MgCd$_3$Zn$_3$O$_7$ (space group Cm), under uniaxial strain of +1.6% in the [001] direction by PBE -> hole effective mass (harmonic mean over directions) 0.263 m₀, E$_{strain}$ 1.325 meV atom⁻¹, σ (uniaxial, tension positive) 2.078 GPa
HfZrB$_2$ (space group P4/mmm) by PBE (remark: without LO-TO splitting) -> highest-frequency Γ mode without LO–TO splitting 542 cm⁻¹
scheelite HfGeO$_4$, under 10 GPa pressure by LAK -> volume 10.2 A^3/atom [experimental value: HfGeO4 (I41/a) at ambient pressure: volume 10.34 Å³/atom (diffraction)]
Nb$_2$CN (space group P4/mmm), under biaxial strain of +0.5% in the (001) plane by r2SCAN -> mean density of states in a window of roughly ±0.2 eV centred on E$_F$ 0.430 states/eV per atom, mean Fermi velocity ⟨v$_F$⟩ 8.125 10⁵ m/s, E$_{strain}$ 1.141 meV atom⁻¹, average in-plane normal stress (+ tensile, − compressive) 3.387 GPa
L12 Ni$_3$Si, at the lattice parameters of Ni$_3$Ge by PET-OMat-S (machine-learned potential) -> frequency of the lowest Γ-point optical mode (negative values denote imaginary frequencies) 165.4 cm⁻¹
In2B3N5 (space group Fmm2) by rev-vdW-DF2 -> ΔH$_f$ -0.40 eV per atom
Fe$_3$AlB$_6$O$_{15}$ (space group R3) by r2SCAN -> net magnetization 0.20 μB/atom
CoPdGe (space group P4/nmm), at the lattice parameters of TiPdGe by AM05 -> net magnetization 0.23 μB/atom